Calculated properties

Crystal  Space group  Case  measured  Theory  Remark  Result
ZrC  Fm-3m  on the lattice of TaC  unstrained ZrC (cubic, Fm-3m): Poisson's ratio 0.196 (polycrystal, 293 K)  PBE  doubtful  Hill-averaged Poisson ratio 0.262; speed of sound (longitudinal, polycrystalline) 9.534 km s⁻¹
rock-salt GaN  Fm-3m  -  GaN (P63mc): longitudinal speed of sound 7.8 km/s (from the single-crystal elastic constants), transverse speed of sound 4.444 km/s (single crystal, average of measured single-crystal elastic constants); GaN (wurtzite, P63mc): Poisson's ratio 0.23, Debye temperature 636 K (0 K, from elastic constants, derived from measured elastic constants)  PBEsol  -  Hill-averaged Poisson ratio 0.229; speed of sound (longitudinal, polycrystalline) 7.687 km s⁻¹; polycrystalline transverse sound velocity 4.560 km s⁻¹; Debye temperature from elastic constants 712.1 K
CsCl-type IrAl  -  -  -  PBEsol  -  Hill-averaged Poisson ratio 0.324; speed of sound (longitudinal, polycrystalline) 5.314 km s⁻¹; polycrystalline transverse sound velocity 2.713 km s⁻¹; Debye temperature from elastic constants 381.1 K
half-Heusler ScNiBi  #216  -  -  r²SCAN  -  Hill-averaged Poisson ratio 0.245; speed of sound (longitudinal, polycrystalline) 4.559 km s⁻¹; polycrystalline transverse sound velocity 2.648 km s⁻¹; Debye temperature from elastic constants 322.1 K
cubic lead hafnate  #221  -  -  rSCAN  -  Hill-averaged Poisson ratio 0.276; speed of sound (longitudinal, polycrystalline) 5.522 km s⁻¹; polycrystalline transverse sound velocity 3.070 km s⁻¹; Debye temperature from elastic constants 423.0 K
rutile manganese difluoride  #136  -  Poisson's ratio 0.346 (rutile, 298 K, Hill average from single-crystal elastic constants, ultrasonic pulse), longitudinal speed of sound 5.779 km/s (rutile, 300 K, Hill average of single-crystal constants, pulse ultrasonic)  PBEsol  doubtful  Hill-averaged Poisson ratio 0.372; speed of sound (longitudinal, polycrystalline) 5.799 km s⁻¹
hafnium oxysulfide  #198  -  -  r²SCAN  -  Hill-averaged Poisson ratio 0.312; speed of sound (longitudinal, polycrystalline) 5.383 km s⁻¹; polycrystalline transverse sound velocity 2.812 km s⁻¹; Debye temperature from elastic constants 377.4 K
vacancy-ordered double perovskite cesium tin(IV) chloride  #225  -  -  PBE  -  Hill-averaged Poisson ratio 0.279; speed of sound (longitudinal, polycrystalline) 2.138 km s⁻¹; polycrystalline transverse sound velocity 1.183 km s⁻¹; Debye temperature from elastic constants 120.7 K